## cuprite (Cu₂O), Mn atom occupying a Cu lattice site, 1-in-32 replacement
HSE06 results
calculated max. energy gap near E_F: 1.212 eV
calculated energy separation between the highest filled and lowest empty states: 0.590 eV
net spin magnetic moment per cell: 4 μ_B
highest spin magnetic moment among all atomic sites: 4.240 μ_B
lab value: undoped Cu2O (cuprite, Pn-3m): band gap = 2.17 eV (single crystal, 1.2 K, optical absorption)

## Ge2Si (F222), under -1% of biaxial strain in the (110) plane ({100} on the underlying cubic axes)
HSE03 results
calculated max. energy gap near E_F: 0.786 eV
calculated energy separation between the highest filled and lowest empty states: 0.786 eV

## InN (F-43m), neutral vacant N site, periodic cell with 32 atoms
PBE+D3(BJ) results
calculated max. energy gap near E_F: 0.976 eV
calculated energy separation between the highest filled and lowest empty states: 0.000 eV
lab value: undoped InN (zincblende, F-43m): band gap = 0.61 eV (direct)

## K₄CdP₂ (R-3m)
PBE0 results
calculated max. energy gap near E_F: 2.188 eV
calculated energy separation between the highest filled and lowest empty states: 2.188 eV

## HfZrTi₂O₈ (Cm), vanadium atom occupying a Ti lattice site (site 1 of 2), 1-in-6 replacement
HSE06 results
remark: doubtful
calculated max. energy gap near E_F: 3.018 eV

## HfZrSi₂O₈ (I-4m2), neutral vacant Si site (site 1 of 2), periodic cell with 36 atoms
PBE results
calculated max. energy gap near E_F: 3.755 eV
calculated energy separation between the highest filled and lowest empty states: 0.000 eV

## Al2TeSe, sheet
WC results
calculated max. energy gap near E_F: 1.588 eV
calculated energy separation between the highest filled and lowest empty states: 1.588 eV

## BAlN₂ (P-4m2), with -1% equibiaxial strain parallel to (001) in the ordered crystal's frame
r²SCAN+D3(BJ) results
calculated max. energy gap near E_F: 3.700 eV
calculated energy separation between the highest filled and lowest empty states: 3.700 eV

## Zn₇S₂Se₂Te₃ (P1)
mBJ results
calculated max. energy gap near E_F: 2.307 eV
calculated energy separation between the highest filled and lowest empty states: 2.307 eV

## La₃YO₆ (P3m1), neutral vacant O site (site 2 of 6), periodic cell with 30 atoms
LDA results
calculated max. energy gap near E_F: 2.922 eV
calculated energy separation between the highest filled and lowest empty states: 0.786 eV

## CdZn3O4 (Pm)
HSE06@PBE results
calculated max. energy gap near E_F: 1.937 eV
calculated energy separation between the highest filled and lowest empty states: 1.937 eV
lab value: CdZn3O4 (alloy, P63mc): band gap = 2.46 eV (film, near-band-edge luminescence)

## zinc-blende GaN (F-43m), Fe substituting for Ga, 1 in 16
PBE results
calculated max. energy gap near E_F: 1.058 eV
calculated energy separation between the highest filled and lowest empty states: 1.058 eV
lab value: undoped GaN (zinc blende, F-43m): band gap = 3.28 eV (direct)

## LaY2LuO6 (Pm)
HSE06+D3(BJ) results
calculated max. energy gap near E_F: 5.510 eV
calculated energy separation between the highest filled and lowest empty states: 5.510 eV

## YGaAl₆N₈ (Pm)
PBE0@PBE results
calculated max. energy gap near E_F: 4.765 eV
calculated energy separation between the highest filled and lowest empty states: 4.765 eV

## ordered Ge₀.₅Si₀.₅O₂ (C222₁), N atom occupying an O lattice site (site 1 of 2), 6.25% N substitution
HSE06@PBE results
remark: doubtful
calculated max. energy gap near E_F: 3.047 eV

## ordered Ge₀.₂₅Si₀.₇₅ (R3m), Ga atom occupying a Ge lattice site, 1-in-7 replacement
PBE results
remark: doubtful: the k-points may have missed a band edge, or a crossing of bands
calculated max. energy gap near E_F: 0.472 eV
calculated energy separation between the highest filled and lowest empty states: 0.000 eV

## BP (I-4m2), S atom occupying a P lattice site, (001)-oriented, in-plane biaxial strain of +1.6%, 1 of 16 sites doped
BLYP+D3(BJ) results
calculated max. energy gap near E_F: 1.152 eV
calculated energy separation between the highest filled and lowest empty states: 0.000 eV
lab value: undoped BP (F-43m): band gap = 2.1 eV (indirect)

## SnGeO4 (Cmmm), neutral Ge vacancy, 24-atom cell
LDA results
calculated max. energy gap near E_F: 1.664 eV
calculated energy separation between the highest filled and lowest empty states: 0.000 eV

## Mg₃MnTe₄ (P-4m2)
r²SCAN0 results
calculated max. energy gap near E_F: 4.192 eV
calculated energy separation between the highest filled and lowest empty states: 4.192 eV
highest spin magnetic moment among all atomic sites: 4.505 μ_B

## cubic Li₃Bi
HSEsol results
calculated max. energy gap near E_F: 0.822 eV
calculated energy separation between the highest filled and lowest empty states: 0.822 eV
lab value: band gap = 0.7 eV (thermal gap)

## WTe₂, Mo atom occupying a W lattice site in a sheet, 1-in-12 replacement
PBE results
calculated max. energy gap near E_F: 1.199 eV
calculated energy separation between the highest filled and lowest empty states: 1.199 eV

## NaHS (P2₁/m), neutral vacant H site, periodic cell with 36 atoms
HSE06 results
calculated max. energy gap near E_F: 2.864 eV
calculated energy separation between the highest filled and lowest empty states: 1.459 eV
net spin magnetic moment per cell: 1 μ_B
highest spin magnetic moment among all atomic sites: 0.501 μ_B

## Al5P2As3 (R3m), Pb substituting for Al (site 2 of 5), 1 in 20
HSE03 results
calculated max. energy gap near E_F: 0.840 eV
calculated energy separation between the highest filled and lowest empty states: 0.000 eV

## Ge₃N₄ (I-43d)
HSE06@PBE results
calculated max. energy gap near E_F: 3.318 eV
calculated energy separation between the highest filled and lowest empty states: 3.318 eV